crystal, symmetry, case, method, remark, result, experiment
Ga2AlTe4, #1, -, PET-OMat-S (machine-learned potential), -, transverse wave speed cT in a polycrystalline solid 1.523 km/s; Debye temperature from elastic constants 156.7 K, -
PbFe2Cl6, P-31m, -, TASK, -, D(E) averaged from about 0.2 eV below to about 0.2 eV above EF 1.063 states/eV per atom; spin polarisation in the vicinity of the Fermi level -100 %; highest spin magnetic moment among all atomic sites 3.699 Bohr magnetons, -
HfMnRhNi, #111, -, PET-OMat-S (machine-learned potential), -, volume per atom 15 Å3/atom, -
MnGa2Al6, #189, P-62m order with 67% unlike pairs, r2SCAN, not the ground state; doubtful, calculated density 4.390 g/cm3; average nearest-neighbor distance 2.614 Å; unit cell dimension a 7.487 Å; lattice parameter c 5.552 Å, -
MnPtRh2, #123, at 2.5 GPa, HSE06, -, volume per atom 14 Å3/atom, -
MnPt4Pd3, #139, -, MACE-MPA-0 (machine-learned potential), -, bulk modulus 202 GPa, -
Mg2CuAlSe4, #121, -, DD-r2SCANH, -, calculated bandgap energy 3.1 eV, -
Pt4Cu3, I4/mmm, on the lattice of Au4Cu3, PBEsol, -, average nearest-neighbor distance 2.618 Å; mean distance between the Pt site and its first-shell neighbors 2.813 Å, -
Z phase (NbCrN), -, -, r2SCAN, -, volume per atom 11 Å3/atom, volume = 11.36 Å³/atom (diffraction)
Zn6Se4TeS, #21, -, r2SCAN, -, volume per atom 23 Å3/atom, -
MgIr2Sn2, #59, -, optB88-vdW, -, ΔHf -0.2 eV per atom, -
Cd3Zn3S2Te4, P3m1, -, PBEsol, -, volume per atom 28 Å3/atom, -
Al5As2Sb3, R3m, -, r2SCAN, -, average electron effective mass 0.13 m_0, -
In3BAs4, #166, at 6 GPa, r2SCAN, -, volume per atom 19 Å3/atom, -
K2PdF3Br, #38, -, WC, -, volume per atom 20 Å3/atom, -
MgLaNi2Ga2, #164, -, PBEsol, -, ΔHf -0.5 eV per atom, -
Ba2CoZnO2S2, P3m1, -, CHGNet 0.3.0 (machine-learned potential), -, bulk modulus 49 GPa, -
FrAgCu2S2, #15, C2/c order, PBEsol, -, volume per atom 28 Å3/atom, -
CuGe4, #152, -, SevenNet-0 (machine-learned potential), -, ΔHf 0.1 eV per atom, -
barium metastannate, #166, -, HSE06, -, volume per atom 15 Å3/atom, BaSnO3 (Pm-3m): volume = 13.87 Å³/atom (diffraction)
Bi7SbSe12, Pm, -, PBEsol+D3, doubtful: it includes the strain energy of another functional's geometry, ΔHf -0.4 eV per atom, -
CaCoNiGe2, #119, -, r2SCAN, -, ΔHf -0.5 eV per atom, -
Cr6IrRh, #200, -, PET-OMat-S (machine-learned potential), -, volume per atom 12 Å3/atom, -
VNi2Se6, #12, on the lattice of VNi2Te6, HSE06, "doubtful: the cells may be in different spin or electronic states, so their differences needn't come from the stated change", D(E) averaged from about 0.2 eV below to about 0.2 eV above EF 0.245 states/eV per atom; spin polarisation in the vicinity of the Fermi level 72.79 %, -
CsAgF3, #140, -, r2SCAN+rVV10, -, D(E) averaged from about 0.4 eV below to about 0.4 eV above EF 0.251 states/eV per atom, -
SrCaO4, C2/m, -, PBEsol+D3(BJ), doubtful: it includes the strain energy of another functional's geometry, ΔHf -2.1 eV per atom, -
CoNi6Cu5, #71, -, r2SCAN, -, calculated density 9.252 g/cm3; average nearest-neighbor distance 2.456 Å; unit cell dimension a 3.558 Å; lattice parameter b 6.885 Å; lattice parameter c 10.68 Å; mean distance d_avg of the 12 nearest atoms from the Ni site 2.490 Å, -
CdGaBiTe, #160, -, r2SCAN, -, ΔHf -0.3 eV per atom, -
AlYAg2, #225, -, PBEsol, -, bulk modulus 95 GPa, -
RhCu2Al3, #164, -, LAK, -, D(E) averaged from about 0.2 eV below to about 0.2 eV above EF 0.226 states/eV per atom, -
ZnCd2S2Se, #107, -, MACE-MPA-0 (machine-learned potential), -, volume per atom 21 Å3/atom, -
MgNb2S4, #44, at 4 GPa, SG4, -, calculated bandgap energy 0.1 eV, -